Crystal  Space group  Case  Theory  Volume [Å³ per atom]  lab value
rhombohedral ordered AlP0.6As0.4  R3m  -  PET-OMAD-S (machine-learned potential)  21.4  -
cubic intermetallic TaAg3  Pm-3m  -  DFT (LDA)  16.6  -
hexagonal CsVBr3 (cesium vanadium bromide)  P6_3/mmc  under biaxial strain of +3% in the (0001) plane  DFT (PBEsol)  32.4  unstrained CsVBr3 (P63/mmc): volume = 31.36 Å³/atom (diffraction)
orthorhombic NbTiSi4 (niobium titanium silicide)  F222  -  PET-OMat-S (machine-learned potential)  14.5  -
orthorhombic intermetallic RuCuAl  Fmmm  [001] axis strained uniaxially by +2.4%  DFT (PBEsol)  13.4  -
orthorhombic ordered Zr0.5Ti0.5Si  Pmn2_1  -  DFT (PBEsol)  15.9  -
monoclinic O6Si2Sn  C2  -  MACE-MPA-0 (machine-learned potential)  14.9  -
glaserite-type K1.5Na0.5CrO4  -  under biaxial strain of +2% in the (10-10) plane  DFT (PBEsol)  16.1  unstrained K1.5Na0.5CrO4 (P-3m1): volume = 15.96 Å³/atom (diffraction)
Zr2NbRu3Si3  Amm2  -3% uniaxial strain along [010]  DFT (PBEsol)  15.0  -
hexagonal ordered Hf0.25Zr0.75  P6_3/mmc  under biaxial strain of +1.6% in the (0001) plane  PET-OMAD-S (machine-learned potential)  22.7  -
monoclinic Ge4N4OS  Cm  [010] axis strained uniaxially by +2%  DFT (LDA)  14.4  -
Zr2Se3Te  Cm  -0.5% biaxial strain in the (100) plane  r2SCAN+D3(BJ)  26.9  -
hexagonal YScO3 (yttrium scandate)  P6_3/mmc  under biaxial strain of +1.5% in the (0001) plane  DFT (PBE)  14.0  -
ZrSi2O6  C222  -  DFT (r2SCAN)  17.0  -
monoclinic ordered Zr0.25Ti0.75Si  Pm  -  DFT (PBE)  15.7  -
rhombohedral PbZnSe2 (lead zinc selenide)  R-3m  external pressure of 1 GPa  optB88-vdW  24.3  -
orthorhombic ordered PbS0.25Se0.25Te0.5  Pmm2  under biaxial strain of +1.6% in the (001) plane  GFN1-xTB (tight binding)  27.8  -
orthorhombic Ga2MnO5 (gallium manganese oxide)  Cmcm  -  PBE+U  11.2  -
orthorhombic intermetallic MnFe2  Fmmm  under biaxial strain of -3% in the (001) plane  PET-OMat-S (machine-learned potential)  10.8  -
trigonal WMo2N3 (tungsten molybdenum nitride)  P-3m1  [1-100] axis strained uniaxially by -2%  DFT (PBEsol)  9.8  -
tetragonal ordered Zn0.5Cd0.5Ni2O4  I-4m2  -  DFT (PBE)  10.7  -
trigonal SeSn3Te2  P-3m1  external pressure of 1 GPa  DFT (PBE)  30.4  -
orthorhombic YSc2AlN4 (yttrium scandium aluminum nitride)  Cmme  -  DFT (PBE)  11.8  -
C15 Al2Ca  -  -  DFT (PBEsol)  20.9  volume = 21.49 Å³/atom (diffraction)